Relaxed structures from a DFT study of interstitial Li in As2Se3 (P21/c)

They can include metastable forms and reference structures, such as a clean host or a free molecule. Learned potentials proposed many of the starting structures, and made any amorphous part.

A periodic cell (As24LiSe36, charge +1), relaxed in r2SCAN+rVV10:
61
Lattice="0 9.9959 0 0.1042 0 12.0943 12.9675 0 0.0064" pbc="T T T"
Li 2.188 0.004 0.031
As 3.846 6.66 0.211
As 8.116 6.743 0.187
As 12.479 6.78 0.192
Se 4.522 8.765 1.141
Se 8.754 8.81 1.204
Se 0.179 8.825 1.291
Se 6.221 2.023 1.466
Se 10.597 2.05 1.469
Se 1.951 2.206 1.451
Se 2.324 5.893 1.947
Se 6.597 5.923 1.921
Se 10.972 5.968 1.915
As 6.037 8.047 2.919
As 10.31 8.081 2.903
As 1.779 8.015 2.954
As 4.828 3.043 3.202
As 0.435 3.067 3.211
As 9.188 3.056 3.188
Se 4.198 0.92 4.163
Se 8.602 0.934 4.181
Se 12.902 0.913 4.174
Se 4.609 7.036 4.621
Se 8.929 7.048 4.618
Se 0.338 7.053 4.65
Se 2.019 3.829 4.869
Se 6.393 3.795 4.883
Se 10.767 3.82 4.863
As 7.085 1.744 5.905
As 2.685 1.758 5.873
As 11.392 1.751 5.9
As 6.024 8.258 6.224
As 10.333 8.261 6.233
As 1.76 8.266 6.255
Se 2.438 6.195 7.248
Se 11.022 6.206 7.247
Se 6.637 6.185 7.262
Se 4.118 2.972 7.467
Se 8.494 2.96 7.512
Se 12.796 2.977 7.508
Se 0.234 9.083 7.962
Se 4.526 9.109 7.956
Se 8.806 9.063 7.951
As 8.223 6.936 8.936
As 4.021 6.954 8.91
As 12.585 6.957 8.932
As 7.109 1.934 9.229
As 2.683 2.007 9.165
As 11.376 1.957 9.212
Se 6.465 4.045 10.227
Se 2.123 4.123 10.177
Se 10.807 4.078 10.21
Se 2.502 7.816 10.667
Se 6.82 7.941 10.663
Se 11.189 7.972 10.668
Se 4.28 1.193 10.827
Se 8.662 1.183 10.925
Se 12.906 1.239 10.976
As 4.946 3.231 11.943
As 9.295 3.249 11.948
As 0.597 3.346 11.903

A periodic cell (As24LiSe36, charge -1), relaxed in r2SCAN+rVV10 with forces of up to 0.11 eV/Å left:
61
Lattice="0 9.9959 0 0.1042 0 12.0943 12.9675 0 0.0064" pbc="T T T"
As 3.698 6.832 0.097
As 8.006 6.76 0.134
As 12.325 6.774 0.121
Li 3.423 3.831 0.743
Se 0.013 8.822 1.172
Se 4.303 8.838 1.222
Se 8.664 8.817 1.189
Se 1.864 1.936 1.458
Se 10.662 1.976 1.469
Se 6.451 1.663 1.554
Se 2.12 5.948 1.802
Se 6.436 5.893 1.808
Se 10.828 5.926 1.85
As 1.563 8.05 2.875
As 5.907 7.992 2.858
As 10.214 8.039 2.865
As 5.02 2.808 3.129
As 0.553 3.017 3.242
As 9.232 3.004 3.169
Se 8.721 0.903 4.247
Se 4.301 0.825 4.338
Se 12.938 0.928 4.267
Se 0.184 7.027 4.592
Se 4.508 6.987 4.567
Se 8.81 7.029 4.57
Se 2.238 3.814 4.797
Se 6.473 3.766 4.804
Se 10.821 3.874 4.78
As 11.38 1.857 5.937
As 2.788 1.803 5.977
As 7.221 1.786 5.983
As 1.614 8.238 6.19
As 5.941 8.253 6.151
As 10.169 8.331 6.189
Se 2.267 6.178 7.217
Se 6.507 6.176 7.212
Se 10.829 6.238 7.219
Se 8.619 3.09 7.42
Se 12.823 3.085 7.487
Se 4.182 3.011 7.599
Se 8.627 9.178 7.788
Se 0.091 9.093 7.885
Se 4.439 9.071 7.884
As 8.09 6.838 8.9
As 3.844 6.943 8.883
As 12.409 6.97 8.868
As 11.37 2.043 9.179
As 2.712 2.002 9.3
As 7.119 2.403 9.402
Se 6.994 4.655 10.153
Se 10.95 4.148 10.278
Se 2.208 4.112 10.42
Se 2.352 7.911 10.571
Se 6.757 8.007 10.621
Se 11.019 7.986 10.606
Se 12.94 1.155 10.833
Se 8.822 1.28 10.793
Se 4.041 0.899 10.912
As 5.498 2.682 11.739
As 0.515 3.172 11.96
As 9.382 3.252 11.968

A periodic cell (As24LiSe36, atomic moments summing to 0.6 μB), relaxed in r2SCAN+rVV10:
61
Lattice="0 9.9959 0 0.1042 0 12.0943 12.9675 0 0.0064" pbc="T T T"
As 7.99 6.72 0.121
As 12.31 6.802 0.115
As 3.673 6.902 0.099
Li 3.266 3.976 1.03
Se 8.64 8.774 1.169
Se 4.335 8.877 1.234
Se 12.909 8.858 1.191
Se 10.632 1.98 1.445
Se 1.872 1.918 1.469
Se 6.503 1.818 1.554
Se 6.438 5.876 1.825
Se 10.825 5.897 1.836
Se 2.053 6.048 1.77
As 10.203 8.004 2.844
As 5.895 7.984 2.872
As 1.511 8.125 2.884
As 5.053 2.878 3.172
As 0.53 2.993 3.233
As 9.235 3.032 3.156
Se 8.685 0.912 4.21
Se 12.916 0.89 4.237
Se 4.385 0.829 4.374
Se 0.171 7.042 4.59
Se 4.48 6.974 4.568
Se 8.814 6.996 4.573
Se 2.196 3.793 4.795
Se 6.521 3.84 4.809
Se 10.819 3.84 4.805
As 7.191 1.785 5.915
As 11.395 1.8 5.925
As 2.805 1.775 5.956
As 5.921 8.222 6.141
As 1.61 8.241 6.186
As 10.186 8.283 6.163
Se 2.242 6.185 7.236
Se 10.869 6.226 7.217
Se 6.482 6.145 7.275
Se 8.638 3.069 7.43
Se 12.84 3.016 7.491
Se 4.191 3.051 7.539
Se 4.413 9.076 7.846
Se 8.62 9.088 7.809
Se 0.086 9.101 7.881
As 8.086 6.893 8.888
As 3.816 6.976 8.894
As 12.424 6.99 8.889
As 7.227 2.093 9.141
As 11.419 1.992 9.185
As 2.879 2.034 9.32
Se 10.907 4.096 10.248
Se 6.701 4.216 10.16
Se 2.282 4.106 10.444
Se 6.725 7.955 10.62
Se 11.003 8.001 10.599
Se 2.401 8.078 10.581
Se 4.516 1.097 10.826
Se 12.996 1.139 10.827
Se 8.747 1.202 10.818
As 5.377 3.033 11.939
As 0.554 3.157 11.945
As 9.353 3.225 11.933

A periodic cell (As24LiSe36, charge -1), relaxed in r2SCAN+rVV10 with forces of up to 0.18 eV/Å left:
61
Lattice="0 9.9959 0 0.1042 0 12.0943 12.9675 0 0.0064" pbc="T T T"
As 8.131 6.708 0.134
As 4.13 6.875 0.162
As 12.007 7.265 0.406
Se 0.589 9.06 1.123
Se 8.723 8.7 1.265
Se 4.653 8.917 1.252
Se 10.573 1.952 1.501
Se 6.27 2.105 1.501
Se 1.982 2.221 1.5
Se 2.491 5.921 1.783
Se 6.556 5.866 1.841
Se 10.413 5.306 1.904
As 10.452 7.566 2.613
As 1.908 8.06 2.817
As 6.2 7.996 2.924
As 0.491 3.099 3.222
As 9.203 3.085 3.212
As 4.887 3.096 3.258
Se 12.908 0.934 4.176
Se 4.255 0.959 4.203
Se 8.637 0.813 4.262
Se 0.402 7.074 4.49
Se 4.702 6.981 4.6
Se 8.878 6.917 4.674
Se 6.487 3.783 4.918
Se 10.759 3.766 4.928
Se 2.053 3.865 4.913
As 7.135 1.679 5.911
As 11.397 1.686 5.935
As 2.725 1.788 5.908
As 10.278 8.199 6.101
As 1.776 8.241 6.163
As 6.169 8.166 6.16
Se 6.682 6.135 7.311
Se 2.36 6.214 7.289
Se 11.069 6.222 7.263
Se 8.519 2.914 7.546
Se 12.789 2.946 7.54
Se 4.158 2.976 7.526
Se 4.608 9.072 7.846
Se 0.249 9.163 7.824
Se 8.804 9.085 7.867
As 4.048 6.977 8.863
As 8.283 6.979 8.922
As 12.53 7.13 8.962
As 2.759 1.976 9.245
As 7.098 1.936 9.26
As 11.388 1.927 9.254
Se 2.091 4.1 10.212
Se 6.525 4.084 10.23
Se 10.83 4.044 10.257
Se 6.854 8.003 10.621
Se 2.761 8.106 10.636
Se 11.072 8.251 10.558
Se 8.624 1.13 10.946
Se 12.973 1.173 10.94
Se 4.303 1.256 10.964
Li 1.322 6.411 11.716
As 9.312 3.195 11.975
As 0.585 3.253 11.964
As 4.998 3.316 11.961

A periodic cell (As24LiSe36, charge -1), relaxed in r2SCAN+rVV10 with forces of up to 0.10 eV/Å left:
61
Lattice="0 9.9959 0 0.1042 0 12.0943 12.9675 0 0.0064" pbc="T T T"
As 3.964 6.872 0.157
As 8.527 6.72 0.268
Se 12.538 8.614 1.072
Se 4.441 8.862 1.334
Se 1.985 2.006 1.49
Se 10.668 2.038 1.527
Se 6.353 2.065 1.528
Se 8.672 8.732 1.5
Se 2.163 5.905 1.581
Se 6.376 5.79 1.865
Se 10.653 5.608 2.187
As 1.346 7.963 2.565
As 6.014 7.865 2.93
As 10.237 7.75 3.119
As 0.581 3.041 3.213
As 4.979 3.129 3.242
As 9.28 3.111 3.244
Se 12.981 0.916 4.211
Se 4.363 0.984 4.233
Se 8.688 0.917 4.271
Se 0.309 6.933 4.502
Se 4.512 6.945 4.663
Se 8.739 6.887 4.838
Se 2.15 3.84 4.881
Se 6.544 3.831 4.939
Se 10.88 3.785 4.927
As 2.829 1.789 5.926
As 7.162 1.747 5.958
As 11.467 1.708 5.964
As 1.836 8.191 5.972
As 5.978 8.167 6.199
As 10.194 8.255 6.204
Se 2.263 6.221 7.297
Se 11.099 6.294 7.27
Se 6.537 6.171 7.419
Se 4.24 3.011 7.541
Se 12.861 2.99 7.547
Se 8.571 2.973 7.579
Se 0.334 9.301 7.552
Se 8.603 9.135 7.824
Se 4.467 9.142 7.878
As 12.597 7.382 8.831
As 8.255 7.029 8.939
As 3.879 7.064 8.907
As 11.494 1.919 9.256
As 2.849 1.995 9.259
As 7.171 1.967 9.307
Se 11.028 8.58 10.148
Se 10.896 4.046 10.238
Se 2.27 4.114 10.29
Se 6.617 4.103 10.291
Se 2.582 8.165 10.671
Se 7.054 7.962 10.789
Se 0.097 1.164 10.938
Se 4.408 1.237 10.96
Se 8.706 1.183 11.014
Li 0.909 6.433 11.46
As 11.364 6.9 11.903
As 0.704 3.221 11.974
As 5.083 3.285 12.005
As 9.399 3.255 11.998

A periodic cell (As24LiSe36, charge -1), relaxed in r2SCAN+rVV10:
61
Lattice="0 9.9959 0 0.1042 0 12.0943 12.9675 0 0.0064" pbc="T T T"
As 12.385 6.739 0.144
As 3.792 6.779 0.131
As 8.079 6.785 0.133
Li 3.276 3.778 0.554
Se 0.095 8.802 1.15
Se 4.404 8.828 1.187
Se 8.74 8.855 1.172
Se 1.774 1.938 1.45
Se 6.39 1.692 1.546
Se 10.621 2.003 1.474
Se 6.547 5.926 1.838
Se 2.246 5.945 1.867
Se 10.879 5.934 1.877
As 5.995 8.035 2.856
As 1.636 8.07 2.868
As 10.28 8.071 2.853
As 4.939 2.831 3.133
As 0.466 3.034 3.235
As 9.191 3.015 3.178
Se 8.679 0.904 4.231
Se 4.224 0.82 4.289
Se 12.866 0.942 4.262
Se 4.586 7.023 4.564
Se 0.249 7.054 4.585
Se 8.872 7.078 4.569
Se 2.155 3.81 4.802
Se 6.396 3.759 4.82
Se 10.78 3.891 4.784
As 2.716 1.785 5.947
As 11.296 1.864 5.938
As 7.194 1.787 5.993
As 1.69 8.237 6.196
As 5.994 8.28 6.16
As 10.243 8.337 6.197
Se 2.35 6.16 7.194
Se 6.615 6.205 7.19
Se 10.904 6.239 7.201
Se 8.572 3.079 7.425
Se 12.758 3.064 7.493
Se 4.104 2.953 7.608
Se 8.723 9.173 7.838
Se 0.169 9.072 7.904
Se 4.495 9.06 7.914
As 3.921 6.909 8.879
As 8.176 6.889 8.898
As 12.49 6.939 8.864
As 11.279 2.039 9.174
As 2.6 1.963 9.286
As 6.996 2.414 9.505
Se 6.994 4.678 10.208
Se 10.887 4.154 10.266
Se 2.085 4.095 10.362
Se 2.423 7.816 10.588
Se 11.102 7.945 10.608
Se 6.815 8.027 10.614
Se 12.834 1.133 10.843
Se 8.749 1.304 10.834
Se 3.909 0.875 10.937
As 5.421 2.658 11.705
As 0.413 3.163 11.943
As 9.329 3.292 11.976

A periodic cell (As24LiSe36, charge -1), relaxed in r2SCAN+rVV10 with forces of up to 0.14 eV/Å left:
61
Lattice="0 9.9959 0 0.1042 0 12.0943 12.9675 0 0.0064" pbc="T T T"
As 8.172 6.718 0.129
As 12.529 6.727 0.14
As 3.889 6.784 0.103
Se 4.521 8.838 1.146
Se 0.196 8.789 1.158
Se 8.932 8.756 1.156
Se 6.184 2.133 1.445
Se 1.874 2.065 1.51
Se 10.509 2.009 1.565
Se 2.368 5.92 1.825
Se 6.656 5.919 1.827
Se 11.028 5.841 1.859
As 1.802 8.034 2.827
As 6.105 8.071 2.825
As 10.427 7.957 2.856
As 0.435 3.046 3.216
As 4.87 3.264 3.201
As 8.944 3.017 3.257
Se 8.39 0.784 4.138
Se 12.82 0.901 4.178
Se 4.397 0.984 4.228
Se 6.492 4.072 4.642
Se 0.414 7.016 4.569
Se 8.97 6.975 4.56
Se 4.704 7.263 4.581
Se 10.546 3.743 4.926
Se 2.016 3.774 4.892
As 6.76 1.345 5.802
As 2.708 1.676 5.838
As 11.279 1.679 5.899
As 1.812 8.233 6.173
As 10.354 8.198 6.172
As 6.24 8.55 6.188
Li 6.26 3.798 7.214
Se 11.05 6.141 7.201
Se 2.534 6.196 7.195
Se 6.702 6.146 7.325
Se 8.421 2.591 7.529
Se 3.956 2.902 7.541
Se 12.7 2.892 7.495
Se 8.778 8.989 7.847
Se 0.247 9.036 7.876
Se 4.646 9.184 7.893
As 4.133 6.981 8.844
As 8.276 6.805 8.918
As 12.633 6.908 8.86
As 7.074 1.733 9.324
As 2.583 1.898 9.314
As 11.304 1.903 9.251
Se 6.482 3.95 10.162
Se 2.037 4.063 10.225
Se 10.774 4.027 10.255
Se 6.903 7.923 10.62
Se 11.226 7.902 10.586
Se 2.604 7.95 10.553
Se 12.902 1.14 10.933
Se 8.682 1.091 11.004
Se 4.171 1.184 10.97
As 4.906 3.278 11.909
As 0.539 3.214 11.966
As 9.263 3.185 12.001

A periodic cell (As48LiSe72, charge +1), relaxed in r2SCAN+rVV10:
121
Lattice="0.1042 9.9959 12.0943 -0.1042 9.9959 -12.0943 -12.9675 9.9959 -0.0064" pbc="T T T"
Se -2.517 12.017 -10.633
Se -6.449 15.905 -10.234
As -11.355 18.047 -9.246
As -3.933 13.023 -8.912
Se -4.506 10.9 -7.916
Se -0.194 10.899 -7.917
Se -12.76 17.032 -7.516
Se -8.443 17.024 -7.519
Se -6.667 13.796 -7.234
Se -2.368 13.8 -7.233
As -6.014 11.743 -6.19
As -1.709 11.742 -6.203
As -10.356 21.738 -6.22
As -2.729 8.255 -5.91
As -11.356 18.244 -5.914
As -7.048 18.249 -5.918
Se -2.078 6.202 -4.865
Se -10.691 16.184 -4.879
Se -6.416 16.189 -4.869
Se -2.056 16.191 -4.875
Se -8.952 12.962 -4.592
Se -4.623 12.97 -4.583
Se -0.32 12.98 -4.594
Se -8.961 22.98 -4.618
Se -4.237 9.098 -4.184
Se -12.867 19.081 -4.185
Se -8.562 19.096 -4.187
Se -4.242 19.078 -4.183
As -4.811 6.975 -3.189
As -0.499 6.962 -3.2
As -9.084 16.943 -3.242
As -4.823 16.951 -3.202
As -0.495 16.968 -3.193
As -10.357 11.947 -2.862
As -6.032 11.958 -2.856
As -1.727 11.971 -2.878
As -10.403 22.017 -2.925
As -6.004 21.952 -2.876
Se -2.295 4.093 -1.866
Se -10.937 14.071 -1.875
Se -6.618 14.079 -1.866
Se -2.293 14.088 -1.875
Se -10.956 24.13 -1.9
Se -6.226 7.981 -1.467
Se -1.88 7.995 -1.457
Se -10.575 17.811 -1.464
Se -6.227 17.955 -1.473
Se -1.911 17.974 -1.472
Se -8.801 21.206 -1.266
Se -0.146 1.191 -1.183
Se -8.782 11.177 -1.189
Se -4.454 11.191 -1.181
Se -4.454 21.187 -1.188
Se -0.169 11.246 -1.133
As -12.452 13.238 -0.151
As -12.484 23.342 -0.174
As -3.803 3.249 -0.142
As -8.132 13.228 -0.145
As -3.812 13.249 -0.144
As -8.135 23.243 -0.144
Li -10.794 19.992 0.006
As -4.837 6.754 0.136
As -0.503 6.754 0.138
As -4.827 16.745 0.138
As -0.509 16.766 0.138
As -9.156 26.751 0.139
As -9.124 16.647 0.16
Se -8.467 18.746 1.125
Se -8.495 8.811 1.177
Se -4.187 8.808 1.183
Se -4.186 18.804 1.175
Se -12.826 28.813 1.176
Se -12.806 18.787 1.254
Se -11.064 12.017 1.46
Se -6.73 12.02 1.465
Se -2.412 12.039 1.467
Se -6.759 22 1.451
Se -11.032 22.182 1.451
Se -1.999 5.934 1.871
Se -10.651 15.862 1.887
Se -6.346 15.905 1.868
Se -2.022 15.915 1.859
Se -10.673 25.918 1.862
As -6.927 8.034 2.849
As -2.609 18.037 2.849
As -2.636 8.043 2.87
As -11.204 17.974 2.913
As -6.912 18.021 2.873
As -12.485 13.024 3.176
As -8.145 13.026 3.187
As -3.818 13.043 3.194
As -12.524 23.049 3.23
As -8.14 23.033 3.194
Se -8.731 10.9 4.17
Se -4.397 10.915 4.176
Se -0.078 10.9 4.181
Se -8.741 20.91 4.172
Se -4.026 7.019 4.589
Se -12.647 17.011 4.606
Se -8.32 17.014 4.588
Se -4.017 17.024 4.577
Se -10.918 13.799 4.854
Se -6.582 13.803 4.868
Se -2.226 13.805 4.863
Se -10.917 23.806 4.866
As -5.909 11.75 5.898
As -1.592 11.746 5.912
As -10.253 21.746 5.9
As -2.625 8.248 6.19
As -11.251 18.254 6.208
As -6.931 18.252 6.197
Se -10.586 16.196 7.227
Se -6.271 16.194 7.227
Se -4.51 12.979 7.499
Se -0.197 12.97 7.513
Se -12.772 19.094 7.912
Se -8.445 19.095 7.912
As -9.019 16.97 8.906
As -1.609 11.963 9.239
Se -6.534 14.066 10.217
Se -10.44 17.976 10.622

A periodic cell (As48LiSe72, charge -1), relaxed in r2SCAN+rVV10:
121
Lattice="0.1042 9.9959 12.0943 -0.1042 9.9959 -12.0943 -12.9675 9.9959 -0.0064" pbc="T T T"
Se -2.434 11.996 -10.644
Se -6.403 15.875 -10.269
As -11.341 17.993 -9.257
As -3.823 13.014 -8.892
Se -4.363 10.896 -7.886
Se -0.113 10.918 -7.862
Se -12.743 17.013 -7.511
Se -8.391 16.994 -7.543
Se -2.209 13.845 -7.291
Se -6.551 13.763 -7.197
As -1.654 11.814 -6.154
As -10.262 21.766 -6.21
As -5.82 11.751 -6.08
As -6.942 18.254 -5.961
As -2.724 8.289 -5.9
As -11.318 18.242 -5.936
Se -2.045 6.235 -4.866
Se -10.656 16.21 -4.859
Se -6.466 16.182 -4.865
Se -2.115 16.22 -4.896
Se -4.382 12.976 -4.651
Se -0.199 13.028 -4.597
Se -8.86 12.963 -4.48
Se -8.497 19.138 -4.267
Se -4.327 19.133 -4.302
Se -4.255 9.108 -4.188
Se -12.837 19.11 -4.226
As -4.821 6.974 -3.217
As -0.474 7.014 -3.2
As -4.862 16.811 -3.185
As -0.547 16.942 -3.224
As -9.063 17.036 -3.226
As -1.6 12.015 -2.855
As -10.235 21.956 -2.874
As -5.934 21.986 -2.875
As -10.377 11.986 -2.802
As -6 12.406 -2.583
Se -6.057 14.682 -1.902
Se -10.814 24.064 -1.855
Se -2.241 4.122 -1.847
Se -2.094 14.134 -1.824
Se -10.862 14.108 -1.691
Se -6.228 7.97 -1.482
Se -1.889 8.028 -1.483
Se -6.171 18.007 -1.471
Se -1.923 17.954 -1.471
Se -10.498 18.078 -1.515
Se -0.156 1.167 -1.241
Se -9.089 10.848 -1.167
Se -4.269 11.301 -1.235
Se -12.975 21.186 -1.21
Se -8.659 21.165 -1.207
Se -4.351 21.181 -1.221
As -7.592 12.63 -0.392
As -3.744 3.229 -0.125
As -12.545 13.194 -0.14
As -3.624 13.277 -0.103
As -12.34 23.221 -0.133
As -8.038 23.204 -0.116
As -4.81 6.739 0.095
As -0.485 6.806 0.117
As -0.52 16.732 0.133
As -4.813 16.764 0.144
As -9.097 16.892 0.085
As -9.158 26.659 0.135
Li -9.529 13.866 0.701
Se -4.144 8.794 1.13
Se -8.517 8.74 1.155
Se -12.825 18.849 1.186
Se -4.204 18.834 1.214
Se -8.466 18.882 1.229
Se -12.804 28.777 1.162
Se -11.114 11.953 1.435
Se -6.468 11.647 1.499
Se -2.237 12.005 1.485
Se -10.944 21.995 1.485
Se -6.638 21.986 1.491
Se -1.987 5.915 1.824
Se -6.386 15.904 1.82
Se -10.689 16 1.77
Se -2.025 15.927 1.878
Se -10.675 25.85 1.869
As -6.911 7.994 2.816
As -2.615 8.019 2.838
As -6.905 18.002 2.878
As -11.269 18.081 2.877
As -2.614 18.056 2.86
As -7.921 12.799 3.053
As -12.43 13.03 3.225
As -3.682 13.012 3.172
As -12.334 23.025 3.213
As -8.021 23 3.244
Se -8.657 10.809 4.215
Se -4.225 10.91 4.233
Se 0.02 10.926 4.234
Se -8.646 20.896 4.266
Se -4.026 7.018 4.545
Se -12.661 17.041 4.578
Se -8.352 16.991 4.572
Se -3.997 17.033 4.596
Se -10.731 13.805 4.77
Se -6.486 13.752 4.768
Se -2.15 13.843 4.854
Se -10.773 23.809 4.896
As -5.793 11.752 5.908
As -1.52 11.8 5.921
As -10.146 21.767 5.982
As -2.682 8.309 6.175
As -11.245 18.237 6.197
As -6.969 18.227 6.176
Se -10.617 16.156 7.195
Se -6.262 16.169 7.194
Se -8.746 12.993 7.482
Se -4.46 13.062 7.498
Se -0.146 13.05 7.519
Se -8.441 19.031 7.93
Se -12.77 19.074 7.905
As -9.043 16.886 8.882
As -1.601 12.017 9.187
Se -6.422 14.087 10.263
Se -10.504 17.789 10.613

A periodic cell (As24LiSe36, charge +1), relaxed in r2SCAN+rVV10:
61
Lattice="0 9.9959 0 0.1042 0 12.0943 12.9675 0 0.0064" pbc="T T T"
As 3.78 6.724 0.118
As 8.145 6.723 0.124
As 12.383 6.724 0.113
Se 4.634 8.752 1.108
Se 0.041 8.771 1.188
Se 8.764 8.784 1.174
Se 10.593 2.01 1.477
Se 6.234 2.053 1.483
Se 1.924 2.313 1.463
Se 2.291 5.913 1.859
Se 6.644 5.875 1.863
Se 10.895 5.891 1.859
Li 2.89 0.145 2.304
As 1.555 7.946 2.868
As 6.116 7.983 2.897
As 10.307 8.01 2.869
As 9.168 3.025 3.187
As 0.434 3.137 3.227
As 4.887 3.099 3.235
Se 12.902 0.954 4.14
Se 8.587 0.905 4.194
Se 4.312 0.972 4.269
Se 0.236 6.997 4.634
Se 4.623 7.038 4.572
Se 8.915 6.992 4.597
Se 6.464 3.826 4.902
Se 10.713 3.794 4.885
Se 2.035 3.86 4.891
As 11.379 1.728 5.901
As 2.676 1.804 5.926
As 7.12 1.766 5.939
As 1.697 8.239 6.208
As 6.017 8.248 6.201
As 10.321 8.236 6.185
Se 2.367 6.186 7.237
Se 6.646 6.186 7.234
Se 11.032 6.18 7.201
Se 12.777 2.934 7.518
Se 4.104 2.973 7.525
Se 8.522 2.978 7.544
Se 0.194 9.085 7.92
Se 4.488 9.104 7.903
Se 8.835 9.066 7.919
As 8.241 6.934 8.889
As 3.929 6.982 8.906
As 12.562 6.956 8.901
As 11.374 1.901 9.238
As 7.084 1.965 9.244
As 2.705 1.96 9.253
Se 10.81 4.043 10.211
Se 2.073 4.092 10.192
Se 6.512 4.091 10.235
Se 6.845 7.945 10.613
Se 2.506 7.982 10.637
Se 11.114 7.956 10.6
Se 4.29 1.238 10.937
Se 8.622 1.177 10.937
Se 12.949 1.153 10.932
As 0.503 3.287 11.864
As 4.974 3.296 11.948
As 9.301 3.23 11.959

A periodic cell (As24LiSe36, charge +1), relaxed in r2SCAN+rVV10:
61
Lattice="0 9.9959 0 0.1042 0 12.0943 12.9675 0 0.0064" pbc="T T T"
As 3.858 6.704 0.129
As 8.114 6.718 0.089
As 12.573 6.781 0.111
Se 4.535 8.782 1.114
Se 8.757 8.794 1.102
Se 0.242 8.859 1.105
Se 1.925 2.038 1.384
Se 6.225 1.994 1.419
Se 10.533 2.036 1.448
Se 6.637 5.887 1.842
Se 10.947 5.974 1.79
Se 2.329 5.955 1.889
As 6.061 8.012 2.833
As 10.341 8.108 2.78
As 1.858 8.155 2.769
As 0.582 3.007 3.128
As 4.823 3.014 3.138
As 9.018 2.964 3.114
Li 12.211 5.233 3.925
Se 8.485 0.846 4.131
Se 4.215 0.896 4.139
Se 12.855 0.945 4.129
Se 4.634 7.006 4.546
Se 9.011 7.052 4.541
Se 0.367 7.367 4.545
Se 2.114 3.796 4.81
Se 6.367 3.768 4.84
Se 10.46 3.733 4.93
As 2.741 1.741 5.885
As 6.995 1.699 5.872
As 11.371 1.71 5.885
As 6.05 8.201 6.16
As 10.376 8.285 6.179
As 1.883 8.296 6.264
Se 2.397 6.146 7.178
Se 6.746 6.139 7.163
Se 11.086 6.216 7.162
Se 4.144 2.932 7.498
Se 8.405 2.892 7.491
Se 12.753 2.963 7.464
Se 4.56 9.013 7.918
Se 0.307 9.094 7.932
Se 8.845 9.063 7.897
As 3.979 6.867 8.875
As 8.272 6.925 8.864
As 12.66 6.946 8.861
As 2.695 1.941 9.202
As 7.018 1.889 9.224
As 11.339 1.956 9.198
Se 6.436 4.029 10.177
Se 2.104 4.077 10.162
Se 10.777 4.079 10.189
Se 2.575 7.908 10.591
Se 6.824 7.924 10.565
Se 11.245 7.938 10.592
Se 4.216 1.174 10.917
Se 8.624 1.169 10.886
Se 12.907 1.193 10.881
As 4.932 3.236 11.913
As 9.25 3.241 11.901
As 0.583 3.265 11.88

A periodic cell (As24LiSe36, charge +1), relaxed in r2SCAN+rVV10 with forces of up to 0.12 eV/Å left:
61
Lattice="0 9.9959 0 0.1042 0 12.0943 12.9675 0 0.0064" pbc="T T T"
As 3.72 6.716 0.161
As 8.095 6.698 0.175
As 12.358 6.752 0.162
Se 4.602 8.736 1.143
Se 8.706 8.758 1.225
Se 12.96 8.802 1.255
Se 6.22 2.039 1.497
Se 10.588 2.019 1.507
Se 1.9 2.412 1.488
Se 6.59 5.845 1.91
Se 2.22 5.944 1.909
Se 10.874 5.899 1.903
Li 2.826 0.216 2.185
As 1.529 7.993 2.924
As 6.056 7.954 2.943
As 10.259 8.004 2.919
As 9.147 3.009 3.22
As 4.878 3.086 3.255
As 0.417 3.188 3.28
Se 8.574 0.873 4.201
Se 4.261 0.953 4.249
Se 12.901 0.985 4.156
Se 4.559 7.015 4.617
Se 8.877 6.967 4.643
Se 0.208 7.032 4.685
Se 6.447 3.784 4.939
Se 10.669 3.783 4.936
Se 2.046 3.875 4.931
As 7.098 1.708 5.949
As 11.367 1.712 5.923
As 2.664 1.796 5.938
As 5.966 8.219 6.239
As 10.272 8.221 6.231
As 1.663 8.267 6.263
Se 2.323 6.21 7.287
Se 6.573 6.158 7.284
Se 11.009 6.178 7.251
Se 12.756 2.926 7.543
Se 4.102 2.955 7.543
Se 8.493 2.914 7.563
Se 8.768 9.03 7.958
Se 0.147 9.098 7.972
Se 4.462 9.106 7.951
As 8.184 6.896 8.931
As 3.887 6.99 8.959
As 12.529 6.964 8.954
As 7.072 1.912 9.279
As 11.359 1.88 9.263
As 2.683 1.969 9.274
Se 10.774 4.025 10.221
Se 2.053 4.115 10.191
Se 6.507 4.053 10.245
Se 11.072 7.962 10.647
Se 6.801 7.915 10.658
Se 2.461 7.998 10.687
Se 8.617 1.148 10.978
Se 4.246 1.239 10.978
Se 12.943 1.185 10.971
As 0.473 3.338 11.868
As 9.279 3.215 11.983
As 4.969 3.299 11.969
